DFT results

## BaS3 (010) (Aea2), 8.6 Å thick
r2SCAN+D4 results
electron affinity: 3.08 eV

## Heusler ZrNi2Ga
r2SCAN+SOC results
volume: 13.9 Å³ per atom
measured: volume = 14.21 Å³/atom (diffraction)

## YAuAgAl (F-43m), neutral Y-on-Au antisite defect, 32-atom cell, μi = μi(pure element)
LDA results
remark: doubtful: it includes the strain energy of another functional's geometry
formation energy: 1.68 eV

## EuPdGe3 (100) (I4mm), 4.4 Å thick
r2SCAN results
work function: 4.25 eV

## Mg2Ni3In3 (P63/mcm), neutral Mg interstitial, 32-atom cell
PBEsol+DMFT results
largest lasting moment of a d shell in the paramagnet: 0.035 μB
largest instantaneous moment of a d shell: 0.911 μB

## Ca2RhN2 (I4/mmm), neutral H interstitial, 25-atom cell, from the pure elements
PET-MAD-S 1.6 (machine-learned potential) results
formation energy: -0.15 eV

## MgHfAs2 (R3m), Se-for-As substitution (site 1 of 2), sublattice concentration 1/32
r2SCAN+D3(BJ) results
density of states within about 0.4 eV of the Fermi level: 0.211 states/eV per atom

## MoSn2 (I4/mcm), neutral Mo monovacancy, 24 atoms per supercell
PBEsol results
density of states within about 0.4 eV of the Fermi level: 0.597 states/eV per atom

## Zr3Pt4Sb4 (I-42m), neutral Sb-on-Zr antisite defect (site 1 of 2), 33 atoms per supercell
r2SCAN results
mean outward shift of the defect site's first shell of neighbours: -0.007 Å
largest shift of a host atom: 0.129 Å

## Pt3Ag (I4/mmm)
BEEF-vdW results
density of states within about 0.4 eV of the Fermi level: 1.148 states/eV per atom

## Hf5Si3 (P6_3/mcm), Zr-for-Hf substitution (15-fold site), with 10% zirconium
LAK results
density of states within about 0.4 eV of the Fermi level: 0.448 states/eV per atom

## Co2PdNi6 (C2/m), neutral Pd-on-Ni antisite defect (next to 3 Co and 9 Ni), 36 atoms per supercell
r2SCAN+rVV10 results
density of states within about 0.4 eV of the Fermi level: 1.021 states/eV per atom
spin polarisation near the Fermi level: -73.00 %
net spin moment of the cell: 33.92 μB
largest spin moment on one atom: 2.050 μB

## LiCa2NSe (P4/mmm), C substituting for N, 1 in 8
r2SCAN results
lattice constant a: 4.810 Å
lattice constant c: 4.025 Å
mean distance from the doped site to its 2 nearest neighbours: 2.101 Å
change in volume per atom: 1.041 %

## Ta5Nb2MoC8 (C2/m), neutral Nb-on-Ta antisite defect (site 2 of 4), 32-atom cell, μi = μi(pure element)
PBEsol results
formation energy: 0.09 eV

## Ca2IrB (R3m), neutral B monovacancy, 28 atoms per supercell
r2SCAN results
mean outward shift of the defect site's first shell of neighbours: 0.016 Å
largest shift of a host atom: 0.135 Å

## SnGeO4 (100) (Pmmm), 7.6 Å thick
r2SCAN results
ionization potential: 6.81 eV